compound	space group	case	experiment	method	result
Fe2Co3Ni3	P-4m2	-0.8% biaxial strain in the (001) plane	-	PBEsol	unit cell dimension a 3.477 Å; lattice parameter c 6.952 Å; calculated density 9.179 g/cc; avg. NN distance rNN 2.452 Å; shortest bond length from Co to its first coordination sphere 2.451 Å; maximum first-shell Co–neighbour separation r_max 2.465 Å
K₂BiSbO₆	Fm-3m	under 9 GPa pressure	-	PBE	unit cell dimension a 8.119 Å; calculated density 6.268 g/cc; avg. NN distance rNN 2.165 Å; mean bond length between the Bi site and its 6 nearest neighbours 2.084 Å
bct elemental silicon	I4/mmm	-	Si (diamond, Fd-3m): density = 2.32 g/cm³ (295 K)	PBEsol	unit cell dimension a 6.644 Å; lattice parameter c 3.838 Å; calculated density 2.202 g/cc; avg. NN distance rNN 2.340 Å
AlInB2Sb4	P-4m2	-2% biaxial strain in the (110) plane	-	PBE	unit cell dimension a 4.066 Å; lattice parameter c 23.89 Å; calculated density 5.473 g/cc; avg. NN distance rNN 2.452 Å; shortest bond length from In to its first coordination sphere 2.762 Å; maximum first-shell In–neighbour separation r_max 2.764 Å
Zr₂N₂ClBr	-	two-dimensional (2D) nanosheet	-	PBE	unit cell dimension a 3.639 Å; avg. NN distance rNN 2.375 Å; geometric thickness (center to center of the outermost atoms) 6.401 Å
HfSnGe₄Si₂O₁₆	Cm	biaxially strained by -2% in the (100) plane	-	r2SCAN	unit cell dimension a 9.066 Å; length of lattice vector b 5.702 Å; lattice parameter c 9.764 Å; calculated density 6.615 g/cc; avg. NN distance rNN 1.842 Å; shortest bond length from Ge to its first coordination sphere 1.859 Å
ordered W₀.₇₅Mo₀.₂₅O₃	P4/mmm	biaxially strained by +2.4% in the (110) plane	-	r2SCAN	unit cell dimension a 7.632 Å; lattice parameter c 3.896 Å; calculated density 6.149 g/cc; avg. NN distance rNN 1.917 Å; shortest bond length from W to its first coordination sphere 1.908 Å; maximum first-shell W–neighbour separation r_max 1.948 Å
GeSiO₂S₂	C2	-	-	PBEsol	unit cell dimension a 7.666 Å; length of lattice vector b 7.957 Å; lattice parameter c 7.350 Å; calculated density 2.916 g/cc; avg. NN distance rNN 1.856 Å; cell angle beta (conventional cell) 90.53 degrees
ordered Sn₀.₁₂₅Si₀.₈₇₅C	P3m1	uniaxial strain ε = +1.5% along [11-20]	-	PBE	unit cell dimension a 3.161 Å; lattice parameter c 20.71 Å; calculated density 3.778 g/cc; avg. NN distance rNN 1.905 Å; shortest bond length from Sn to its first coordination sphere 2.058 Å; maximum first-shell Sn–neighbour separation r_max 2.214 Å
AuNiPdSn	P3m1	biaxially strained by +1.2% in the (11-20) plane	-	PBEsol	unit cell dimension a 4.004 Å; lattice parameter c 5.195 Å; calculated density 11.26 g/cc; avg. NN distance rNN 2.513 Å; shortest bond length from Ni to its first coordination sphere 2.491 Å; maximum first-shell Ni–neighbour separation r_max 2.636 Å
selenium(II) iodide	P4₂/mnm	-	-	r2SCAN+D3(BJ)	unit cell dimension a 8.047 Å; lattice parameter c 3.889 Å; calculated density 4.388 g/cc; avg. NN distance rNN 2.803 Å
GaAlNP	P3m1	biaxially strained by +0.8% in the (0001) plane	-	PBE	unit cell dimension a 3.548 Å; lattice parameter c 11.66 Å; calculated density 3.703 g/cc; avg. NN distance rNN 2.068 Å; shortest bond length from N to its first coordination sphere 1.906 Å; maximum first-shell N–neighbour separation r_max 2.122 Å
In3Se2S	Cm	-	-	PBE+D3(BJ)	unit cell dimension a 20.07 Å; length of lattice vector b 3.985 Å; lattice parameter c 9.469 Å; calculated density 5.216 g/cc; avg. NN distance rNN 2.599 Å; cell angle beta (conventional cell) 116.0 degrees
Si2GeSn	P-4m2	-	-	LDA	unit cell dimension a 4.047 Å; lattice parameter c 5.749 Å; calculated density 4.364 g/cc; avg. NN distance rNN 2.453 Å; shortest bond length from Sn to its first coordination sphere 2.546 Å; maximum first-shell Sn–neighbour separation r_max 2.546 Å
PbSi₂CGe₂	P3m1	biaxially strained by -0.8% in the (0001) plane	-	rVV10	unit cell dimension a 3.250 Å; lattice parameter c 12.69 Å; calculated density 6.017 g/cc; avg. NN distance rNN 2.291 Å; shortest bond length from Ge to its first coordination sphere 2.421 Å; maximum first-shell Ge–neighbour separation r_max 2.547 Å
thallium monotelluride	I4/mcm	-	a = 12.95, c = 6.175 Å (body-centred tetragonal), density = 8.42 g/cm³ (tetragonal)	r2SCAN	unit cell dimension a 13.20 Å; lattice parameter c 6.179 Å; calculated density 8.191 g/cc; avg. NN distance rNN 3.273 Å
CuPt-ordered InP₀.₅As₀.₅	-	biaxially strained by +2% in the (0001) plane	-	PBEsol	unit cell dimension a 4.307 Å; lattice parameter c 20.45 Å; calculated density 5.088 g/cc; avg. NN distance rNN 2.583 Å; shortest bond length from In to its first coordination sphere 2.550 Å; maximum first-shell In–neighbour separation r_max 2.634 Å
BaPbZr₂O₆	Pmm2	-	-	PBEsol	unit cell dimension a 4.166 Å; length of lattice vector b 8.325 Å; lattice parameter c 4.202 Å; calculated density 7.098 g/cc; avg. NN distance rNN 2.180 Å; shortest bond length from Ba to its first coordination sphere 2.864 Å
Cs₂AuAsI₆	I4/mmm	-	-	PBEsol	unit cell dimension a 8.115 Å; lattice parameter c 11.50 Å; calculated density 5.698 g/cc; avg. NN distance rNN 3.103 Å
Ga₂Al₂SiO₈	C2/m	biaxially strained by -0.8% in the (001) plane	-	PBE	unit cell dimension a 12.04 Å; length of lattice vector b 2.896 Å; lattice parameter c 9.290 Å; calculated density 4.420 g/cc; avg. NN distance rNN 1.829 Å; shortest bond length from Al to its first coordination sphere 1.867 Å
WZrS3Se	P3m1	-	-	rev-vdW-DF2	unit cell dimension a 3.473 Å; lattice parameter c 11.95 Å; calculated density 5.991 g/cc; avg. NN distance rNN 2.516 Å
PdNi₆Cu₂Sn₃	P-3m1	under 6 GPa pressure	-	PBEsol	unit cell dimension a 4.148 Å; lattice parameter c 10.20 Å; calculated density 10.29 g/cc; avg. NN distance rNN 2.496 Å
HfMoN₂	P-6	-	-	PBE	unit cell dimension a 5.273 Å; lattice parameter c 5.859 Å; calculated density 10.68 g/cc; avg. NN distance rNN 2.070 Å; shortest bond length from Mo to its first coordination sphere 2.002 Å; maximum first-shell Mo–neighbour separation r_max 2.184 Å
Sr2ZrRuO6	I4/m	-	-	LDA	unit cell dimension a 5.586 Å; lattice parameter c 8.016 Å; calculated density 6.155 g/cc; avg. NN distance rNN 2.092 Å
HfWO₅	I4mm	-	-	PBE	unit cell dimension a 5.322 Å; lattice parameter c 9.676 Å; calculated density 5.359 g/cc; avg. NN distance rNN 1.879 Å; shortest bond length from Hf to its first coordination sphere 1.996 Å; maximum first-shell Hf–neighbour separation r_max 2.022 Å
ZrNCl	-	sheet	-	PBEsol	unit cell dimension a 3.510 Å; length of lattice vector b 4.116 Å; avg. NN distance rNN 2.287 Å; geometric thickness (center to center of the outermost atoms) 5.614 Å; shortest bond length from N to its first coordination sphere 2.131 Å; maximum first-shell N–neighbour separation r_max 2.136 Å
TaWS4	Cm	+1.2% uniaxial strain along [100]	-	PBE+D3(BJ)	unit cell dimension a 12.19 Å; length of lattice vector b 3.225 Å; lattice parameter c 11.21 Å; calculated density 7.531 g/cc; avg. NN distance rNN 2.428 Å; shortest bond length from W to its first coordination sphere 2.407 Å
Na₂PdC₂	P-3m1	biaxially strained by -2% in the (0001) plane	unstrained Na2PdC2 (P-3m1): a = 4.464 Å (powder diffraction)	PBEsol	unit cell dimension a 4.370 Å; lattice parameter c 5.221 Å; calculated density 3.393 g/cc; avg. NN distance rNN 1.932 Å; shortest bond length from Pd to its first coordination sphere 1.976 Å; maximum first-shell Pd–neighbour separation r_max 1.976 Å
Ruddlesden–Popper Li₂SrNb₂O₇	I4/mmm	-	a = 3.958, c = 18.011 Å (diffraction)	PBE	unit cell dimension a 3.978 Å; lattice parameter c 18.32 Å; calculated density 4.573 g/cc; avg. NN distance rNN 2.045 Å
CsCl-type TmCd	-	-	a = 3.645 Å (diffraction)	LDA	unit cell dimension a 3.634 Å; calculated density 9.738 g/cc; avg. NN distance rNN 3.147 Å
tetradymite-type Sb₂SeTe₂	R-3m	uniaxial strain ε = +0.75% along [11-20]	unstrained Sb2SeTe2 (R-3m): a = 4.188, c = 29.937 Å (302 K, diffraction)	PBE+D3(BJ)	unit cell dimension a 4.191 Å; lattice parameter c 29.25 Å; calculated density 6.438 g/cc; avg. NN distance rNN 2.986 Å; shortest bond length from Te to its first coordination sphere 2.983 Å; maximum first-shell Te–neighbour separation r_max 2.988 Å
ordered Sc₀.₇₅Al₀.₂₅N	I4/mmm	biaxially strained by +0.5% in the (001) plane	-	PBEsol	unit cell dimension a 4.432 Å; lattice parameter c 8.680 Å; calculated density 4.243 g/cc; avg. NN distance rNN 2.143 Å; shortest bond length from N to its first coordination sphere 2.082 Å; maximum first-shell N–neighbour separation r_max 2.258 Å